Simulation summary

Calculations on NbO2 (I41/amd) with DFT-r2SCAN yield an average DOS within approximately ±0.2 eV of the Fermi level of 0.241 states/eV per atom, a VRH shear modulus G of 101.1 GPa, a Young's modulus E in the Hill approximation of 259.5 GPa, a relative energy vs. the I41/a polymorph of 68.75 meV/atom, a ν$_{VRH}$ of 0.284 and a longitudinal sound velocity v$_l$ (polycrystalline) of 7.566 km/s. As measured, NbO2 (tetragonal, I41/a) has a shear modulus of 97.19 GPa (296 K, Hill average from single-crystal constants, ultrasonic pulse), a Poisson's ratio of 0.318 (298 K, Hill average from single-crystal constants, ultrasonic pulse) and a longitudinal speed of sound of 7.832 km/s (296 K, Hill average from single-crystal constants, ultrasonic pulse).
With DFT-HSE06, we obtain for Ba$_3$ZnAs$_2$O (P4/mmm, no. 123) (under 1 GPa) a V/N of 32.4 Å³/atom.
With PET-MAD-S 1.6 (machine-learned potential), we obtain for Cu$_3$Ni$_3$Sn$_2$ (Pm, no. 6) (-1.2% equibiaxial strain in (010)) a V/N of 13.0 Å³/atom.
With DFT-PBEsol, we obtain for Mg$_3$STe$_2$ (Imm2, no. 44) a m$_h$* (harmonic average over directions) of 0.684 m_0.
Calculations on AgAl$_2$Se$_4$ (P-42m, no. 111) with DFT-HSE06 yield a C$_{33}$ of 48.29 GPa, a C$_{44}$ of 15.38 GPa, a ν$_{VRH}$ of 0.341, a longitudinal sound velocity v$_l$ (polycrystalline) of 3.459 km/s, a shear sound speed (polycrystalline) of 1.698 km/s and a θ$_D$^el of 192.7 K.
Calculations on TaPdCuIn (F-43m, no. 216) with PET-OMat-S (machine-learned potential) yield an incompressibility of 150 GPa.
Calculations on AgBi3O6 (P2/m) (on the lattice of CuBi3O6) with PBEsol+U yield a calculated E$_{gap}$ of 0.51 eV.
With DFT (LDA), we obtain for TaW2S6 (Cm) (+0.8% uniaxial strain along [010]) an average DOS within approximately ±0.2 eV of the Fermi level of 0.300 states/eV per atom.
Calculations on Ba$_2$RuBiO$_6$ (Fm-3m, no. 225) with DFT-r2SCAN (remark: not the ground state) yield a m$_h$* (harmonic average over directions) of 0.219 m_0 and a largest atomic spin magnetic moment of 2.112 μ_B.
Calculations on La2ScAlO6 (C2/m) with SevenNet-l3i5 (machine-learned potential) yield a heat of formation of -3.40 eV per atom.
Calculations on silica (P2$_1$/c, no. 14) with DFT-HSE06 yield a calculated min. direct gap of 7.578 eV. Measurements on SiO2 (P42/mnm) find an optical gap of 8.75 eV (single crystal, 290 K, optical absorption threshold).
Calculations on HgIn$_4$P$_4$Te (R3m, no. 160) with MACE-MPA-0 (machine-learned potential) yield a C$_{44}$ of 14.63 GPa, a ν$_{VRH}$ of 0.346, a longitudinal sound velocity v$_l$ (polycrystalline) of 4.019 km/s, a shear sound speed (polycrystalline) of 1.950 km/s and a θ$_D$^el of 214.0 K.
With DFT-r2SCAN, we obtain for Sr2SnO4 (P21/c) (+1.6% uniaxial strain along [010]) an electron band mass of 0.41 m_0.
Calculations on TaP (P-6m2) with DFT-PBEsol yield a heat of formation of -1.01 eV per atom.
Calculations on CsTlSe (P4/nmm, no. 129) with DFT-HSE06 yield a calculated E$_{gap}$ of 1.60 eV.
With DFT-r2SCAN, we obtain for Ge$_2$SiN$_4$ (I-42d, no. 122) (uniaxial strain ∥ [001]: +1%) a V/N of 10.7 Å³/atom.